Computed values

## layered LiCoO2 (space group R-3m, #166), +1.2% uniaxial strain along [1-100]
DFT (PBEsol) results
remark: without LO-TO splitting
ω_max(Γ): 581 cm^-1
experimental value: unstrained LiCoO2 (R-3m): highest zone-centre phonon 594 cm⁻¹ (powder, Raman mapping)

## VCu (space group Cmmm), on the lattice of VIr
r2SCAN+SOC results
electronic DOS in a window of about ±0.2 eV centered on the Fermi energy: 1.284 states/eV per atom
average electron speed at the Fermi level: 1.892 10⁵ m/s

## Tl3AsSe3 (space group R3m, #160)
DFT-LDA results
cell volume per atom: 27 Å3/atom
experimental value: volume 28.50 Å³/atom (diffraction)

## ZrTiSe3S3 (space group Pm, #6)
DFT-LDA results
ΔH_f: -1.1 eV/atom

## La2W4Si3GeC2 (space group I4mm)
DFT (PBEsol) results
longitudinal sound velocity v_l (polycrystalline): 5.827 km s⁻¹
v_t (polycrystal): 3.407 km s⁻¹
elastic Debye temperature θ_D: 444.7 K

## pyrochlore Lu2V2O7, -1.2% uniaxial strain along [110]
DFT (PBEsol) results
softest optical mode frequency at q = 0 (negative if unstable): -316.4 cm^-1

## Rb2PdF2IBr (space group Pm)
DFT (PBEsol) results
remark: doubtful
low-frequency dielectric constant: 7

## TaPt2 (space group Immm)
r2SCAN meta-GGA results
electron-phonon interaction constant lambda: 0.454
electronic mean free path at T = 300 K: 8.684 nm

## R-Nb2O5 (space group C2/m), -1% uniaxial strain along [010]
r2SCAN meta-GGA results
strain energy: 1.063 meV atom⁻¹
applied uniaxial stress (σ > 0 for tension): -2.358 GPa

## Hf5BN4 (space group I4/m, #87), at 3 GPa
PET-OMAD-S (machine-learned potential) results
cell volume per atom: 12 Å3/atom

## Ti2H (space group C2/m, #12)
r2SCAN meta-GGA results
calculated E_gap: 0.0 eV

## La2GaAl2Ge (space group P-6m2, #187)
SevenNet-0 (machine-learned potential) results
cell volume per atom: 24 Å3/atom

## trigonal Se (space group P3121), +4.5% biaxial strain in the (0001) plane, other dimensions held
r2SCAN+D3(BJ) results
calculated lowest direct band-gap energy E_dir: 1.476 eV
experimental value: unstrained Se (P3221): smallest direct gap 1.95 eV (at an unstated temperature)

## B-Ta2O5, at 6 GPa
r2SCAN meta-GGA results
maximum first-shell Ta–neighbour separation r_max: 2.136 Å
ΔV/V: -4.240 %

## Cu2ZnSiS3Te (space group Cm, #8)
r2SCAN+rVV10 results
calculated E_gap: 1.2 eV

## La3BiSe3 (space group C2/m, #12)
HSE06 hybrid DFT results
calculated density: 5.582 g cm⁻³
average nearest-neighbor distance ⟨d_NN⟩: 3.024 Å
lattice constant a: 15.75 Å
cell length b: 4.534 Å
c-axis lattice parameter: 15.47 Å
conventional unit-cell parameter β: 111.7 deg